| formula | symmetry | case | functional | remark | result | observed |
|---|---|---|---|---|---|---|
| monoclinic indium monoselenide | - | nanosheet, 3-layer | LDA | - | electron affinity 4.43 eV | InSe (layered, R3m): electron affinity = 4.45 eV (few layers) |
| rutile rhodium dioxide | - | Sb(Rh) defect, 1 in every 8 substituted | r²SCAN | - | lattice constant a 4.521 Å; lattice constant c 3.103 Å; mean distance from the doped site to its 6 nearest neighbours 1.977 Å; change in volume per atom 1.800 % | - |
| Mo₂Se₃Te | #8 | - | PET-OMat-S+D3(BJ) (machine-learned potential) | - | shear modulus (Hill average) 34.24 GPa; Young's modulus (Hill average) 85.62 GPa; Poisson's ratio (Hill average) 0.251 | - |
| A15 Nb₃Sb | - | - | r²SCAN | - | density of states within about 0.4 eV of the Fermi level 0.539 states/eV per atom; shear modulus (Hill average) 86.04 GPa; Young's modulus (Hill average) 222.7 GPa; elastic constant C11 325.3 GPa; elastic constant C12 108.0 GPa; elastic constant C44 73.56 GPa | - |
| CdSbS2Br | C2/m | neutral Sb vacancy, 30-atom cell | r²SCAN+D4 | - | largest spin moment on one atom 0.100 μB | - |
| WMo3Co4 | P-6m2 | Pt substituting for Co (next to 6 Co, 3 Mo and 3 W), 25% Pt | GGA-PBE | - | lattice constant a 2.737 Å; lattice constant c 17.14 Å; mean distance from the doped site to its 12 nearest neighbours 2.776 Å; change in volume per atom 4.380 % | - |
| lithium hexafluoroniobate (LiNbF₆) | #148 | - | GGA-PBEsol | - | lattice constant a 5.516 Å; lattice constant c 13.57 Å | a = 5.318, c = 13.586 Å (299 K, synchrotron powder XRD) |
| Ta₃Al₃C₅ | #8 | - | MACE-MPA-0 (machine-learned potential) | - | shear modulus (Hill average) 105.5 GPa; Young's modulus (Hill average) 269.0 GPa; highest zone-centre vibration of the computed cell 648.9 cm⁻¹ | - |
| NaScZn₄N₄ | #10 | V(Zn)[0] defect (4-fold site), 30 atoms per supercell | RPBE | doubtful: the moment doesn't fit the electron count, so bands are partly filled on this k-mesh | net spin moment of the cell 0.823 μB; largest spin moment on one atom 0.386 μB | - |
| YAl₃In₂N₆ | #156 | C(N) defect (site 1 of 6), 1 in every 24 substituted | LDA | doubtful: it includes the strain energy of another functional's geometry | substitution energy 4.64 eV | - |
| hcp Hf | P63/mmc | (10-10) surface, 16.4 Å film | rev-vdW-DF2 | - | density of states within about 0.2 eV of the Fermi level 1.077 states/eV per atom | - |
| MgCd₂Zn₃O₆ | #156 | V(Cd)[0] defect (site 2 of 2), 36 atoms per supercell | LDA | - | mean outward shift of the defect site's first shell of neighbours 0.005 Å; largest shift of a host atom 0.207 Å | - |
| cupric oxide (CuO) | #131 | (101) face, d_slab = 7.7 Å | LDA | - | surface energy 0.97 J/m2 | - |
| Te7Se5 | P1 | - | PBE+D3(BJ) | - | mean distance from Se to its 2 nearest neighbours 2.644 Å | - |
| AlGa₂As₃ | #8 | - | r²SCAN | - | lattice constant a 6.922 Å; lattice constant b 11.99 Å; lattice constant c 6.590 Å | - |
| Ga₃As₂Sb | #119 | (100) face, d_slab = 4.2 Å | BLYP | - | ionization potential 4.52 eV | - |
| B2 ScAg | - | - | GGA-PBE | doubtful: the average over energy may be far from the value at the Fermi level itself, and can even change the other way | density of states within about 0.4 eV of the Fermi level 1.004 states/eV per atom | - |
| PZT 50/50 (Pb₂ZrTiO₆) | #107 | V(O)[0] defect (next to 1 Zr), 30 atoms per supercell | GGA-PBE | - | mean outward shift of the defect site's first shell of neighbours 0.024 Å; largest shift of a host atom 0.069 Å | - |
| Mg₆HgSn | #123 | Hg(Sn)[0] defect, 32-atom supercell, referenced to the pure elements | BLYP | doubtful: it includes the strain energy of another functional's geometry | formation energy -0.75 eV | - |
| SrCaBr₄ | #166 | (11-20) face, d_slab = 10.4 Å | RPBE | - | electron affinity 2.02 eV | - |
| Y₂CoAgBi₂ | #160 | Zr(Y) defect (next to 1 Co), 1 in every 8 substituted | PET-OMAD-S (machine-learned potential) | - | substitution energy 1.01 eV | - |
| ZrTaIr₂Si₂ | #31 | (100) face, d_slab = 3.9 Å | LDA | - | work function 4.08 eV | - |
| GeS2 | Ibam | Al substituting for Ge, under -2.4% of biaxial strain in the (001) plane, 1 in 12 | rVV10 | - | lattice constant a 5.658 Å; lattice constant b 8.782 Å; lattice constant c 5.971 Å; mean distance from the doped site to its 4 nearest neighbours 2.284 Å; change in volume per atom 0.162 % | - |
| ZnSnSb2 | I-42d | (110) surface, 4.4 Å film | PET-OMat-S (machine-learned potential) | - | surface energy 0.38 J/m2 | - |